PET-OMAD-S (machine-learned potential) run on trigonal InGaAlP3 (space group P3m1) (remark: without LO-TO splitting) finished: ω_max(Γ) = 447 cm⁻¹
PBEsol run on cubic Ru3Ga (space group Fm-3m) finished: mean density of states in a window of roughly ±0.2 eV centred on EF = 0.891 states/eV per atom, mean Fermi speed = 2.315 10⁵ m/s, spin polarization near the Fermi level = -12.74 %, maximum site-projected spin moment = 0.919 μ_B
GW (G₀W₀@PBE) run on LuGaO3 (space group P3m1), -3.6% biaxial strain in the (0001) plane, other dimensions held (remark: doubtful: the step to a band edge, which was taken from another method's bands, may not hold here) finished: calculated electronic band gap = 0.50 eV
PBE run on InGa3N4 (space group P-6m2) finished: effective mass of electrons = 0.10 m0
PBE+D3(BJ) run on B2NP (space group Pmm2) finished: atomic volume = 12.0 Å3/atom
r2SCAN run on rhombohedral BaNi2P2O8 (space group R-3), biaxially strained by +1.5% in the (10-10) plane finished: magnetic moment = 0.00 μ_B/atom
PBE run on orthorhombic Lu4ErV2B7 (space group Cmmm) finished: a-axis lattice constant = 8.361 angstrom, b lattice parameter = 14.68 angstrom, length of lattice vector c = 3.519 angstrom
rVV10+U run on rhombohedral ordered Mg0.2Cd0.4Zn0.4S (space group R3m) finished: effective mass of electrons = 0.16 m0
SevenNet-l3i5+D3(BJ) (machine-learned potential) run on Al4TeSeS2 (space group P3m1), +1% biaxial strain in the (0001) plane (remark: without LO-TO splitting) finished: ω_max(Γ) = 515 cm⁻¹
PBEsol run on CuAu-type copper indium selenide, at 1 GPa finished: atomic volume = 23.8 Å3/atom; vs experiment: CuInSe2 (I-42d) at ambient pressure: volume 24.30 Å³/atom (293 K, diffraction)
GFN1-xTB (tight binding) run on rock-salt silver monobromide (space group Fm-3m) finished: bulk modulus B = 55 GPa; vs experiment: bulk modulus 40.5 GPa
PBE run on orthorhombic ordered Sn0.5Si0.5O2 (space group Ima2) finished: heat of formation = -1.97 eV atom⁻¹
HSE03 run on tetragonal K2ZnH2Br2 (space group P4/mmm) finished: calculated electronic band gap = 1.67 eV
rev-vdW-DF2 run on trigonal ordered MoS1.5Se0.5 (space group P3m1) finished: mass density = 5.502 g/cc, average nearest-neighbor distance = 2.432 angstrom, a-axis lattice constant = 3.200 angstrom, length of lattice vector c = 12.49 angstrom, avg. NN distance at the Mo site (6 neighbors) = 2.443 angstrom
LDA run on AlBNAs (space group P3m1) finished: mean density of states in a window of roughly ±0.4 eV centred on EF = 0.251 states/eV per atom
PBE run on Pb2CGe (space group P3m1) (remark: without LO-TO splitting) finished: ω_max(Γ) = 556 cm⁻¹